Calculated properties

Crystal, Symmetry, Functional, Volume per atom [Å3/atom], measured
Ti, Pm-3n, SevenNet-l3i5 (machine-learned potential), 18, Ti (P63/mmc): volume 17.64 Å³/atom (diffraction)
trigonal ordered GaP0.75As0.25, No. 156, HSE06, 21, -